Computed values

With PBEsol, we obtain for NbMo3 (Cmcm, no. 63) a calculated electronic band gap of 0.0 eV.

With PBEsol+DMFT, we obtain for NbRb2Br2I4 (C2/m, no. 12) (under uniaxial strain of +0.5% in the [100] direction) a calculated electronic band gap of 0.0 eV.

With HSE06, we obtain for pyrochlore-type In2Si2O7 a calculated electronic band gap of 3.8 eV.

Calculations on SrCu3 (R-3m) with HSE12s yield a calculated electronic band gap of 0.0 eV.

Calculations on PbGa2Y3Ge (Cm, no. 8) with LDA yield a calculated electronic band gap of 0.0 eV.

Calculations on TiFr2H6 (P-3m1, no. 164) (in the unit cell of Fr2HfH6) with r²SCAN yield a calculated electronic band gap of 1.7 eV.

With HSE06, we obtain for HgCN2 (P21/c, no. 14) (biaxially strained by -0.5% in the (001) plane) a calculated electronic band gap of 3.0 eV.

Calculations on NbPdAg (I4mm) with PBEsol yield a calculated electronic band gap of 0.0 eV.

With PBEsol+DMFT, we obtain for D022 Al3Nb (biaxially strained by -1% in the (110) plane) a calculated electronic band gap of 0.0 eV. Experiment gives unstrained Al3Nb (phase not stated) a band gap of 0 eV (metallic, no gap).

Calculations on WVTa2N4 (P3m1, no. 156) (biaxially strained by -3.6% in the (0001) plane) with WC yield a calculated electronic band gap of 0.0 eV.

With HSE06, we obtain for SnCd5STeSe4 (Cm, no. 8) (in the unit cell of Pb5SnSTeSe4) a calculated electronic band gap of 1.4 eV.

Calculations on Mg3SiO (Imma, no. 74) with HSE06 (remark: doubtful) yield a calculated electronic band gap of 0.2 eV.

With GW (G₀W₀@HSE06), we obtain for 2H-CuYO2 (P63/mmc, no. 194) ((10-10) plane strained biaxially by +2.4%, remaining dimensions unchanged) a calculated electronic band gap of 4.3 eV. In the lab, unstrained CuYO2 (phase not stated) shows an optical gap of 3.5 eV.

Calculations on URe2 (Cmcm) (+2% biaxial strain in the (001) plane) with HSE12s yield a calculated electronic band gap of 0.0 eV.

Calculations on Bi5InSr2 (I4/mmm, no. 139) (initial space group Fmmm, No. 69) with HSE06 yield a calculated electronic band gap of 0.0 eV.

Calculations on ordered Si0.25Ge0.75 (Imm2, no. 44) with rev-vdW-DF2 yield a calculated electronic band gap of 0.0 eV.

With HSEsol, we obtain for MnScCl5 (C2/c, no. 15) (90° spin spiral) a calculated electronic band gap of 4.4 eV.

Calculations on Sr2LuO3F (P4/nmm) (on the lattice of Sr2ScO3F) with CAM-B3LYP yield a calculated electronic band gap of 7.7 eV.

With HSE12, we obtain for wurtzite-stannite CdCu2SiS4 a calculated electronic band gap of 2.8 eV. As measured, it has a band gap of 2.45 eV (wurtz-stannite, 300 K, indirect).

Calculations on C10H4Cl2N4Se4 (P21/c, no. 14) with B3PW91 yield a calculated electronic band gap of 2.6 eV.

With rev-vdW-DF2, we obtain for Al8Pt2Rh3Ir3 (Fmm2, no. 42) (ordered Fmm2 structure with 57% unlike-atom pairs) a calculated electronic band gap of 0.0 eV.

Calculations on Al2Cu6CoRu3 (Cm, no. 8) (under uniaxial strain of +1.5% in the [010] direction) with HSE06 yield a calculated electronic band gap of 0.0 eV.

With r²SCAN, we obtain for LaNiNb2O7I (P4/mmm) (remark: doubtful) a calculated electronic band gap of 0.0 eV.

With HSE06, we obtain for Zr2HfScN4 (P2/m, no. 10) a calculated electronic band gap of 0.0 eV.

With TM, we obtain for C14H8Fe2N6O4S4 (P-1, no. 2) a calculated electronic band gap of 1.4 eV.

With HSE06, we obtain for PbCd5S4Se2 (P3m1) a calculated electronic band gap of 1.6 eV.

With r2SCAN+D3(BJ), we obtain for SbSeI (Pnma, no. 62) (biaxially strained by +0.75% in the (001) plane) a calculated electronic band gap of 1.6 eV. When unstrained SbSeI (Pnma) is measured, the band gap is 1.7 eV (powder, diffuse reflectance).

Calculations on palmierite-type V2Ba3O8 with evGW@r2SCAN yield a calculated electronic band gap of 7.2 eV. Experiment gives V2Ba3O8 (R-3m) an optical gap of 4.0 eV (rhombohedral, fundamental absorption boundary, optical absorption).

With PBEsol, we obtain for VNiSb (P63/mmc) a calculated electronic band gap of 0.0 eV.

With r²SCAN, we obtain for Mn2VZrHf2Si4 (Cm, no. 8) (under uniaxial strain of +1.6% in the [010] direction) a calculated electronic band gap of 0.0 eV.

Calculations on SO2Cl2 (Fdd2, no. 43) with HSE06+D3(BJ) yield a calculated electronic band gap of 5.9 eV.

With PBEsol, we obtain for Sc5HfAg4 (P4/mmm) a calculated electronic band gap of 0.0 eV.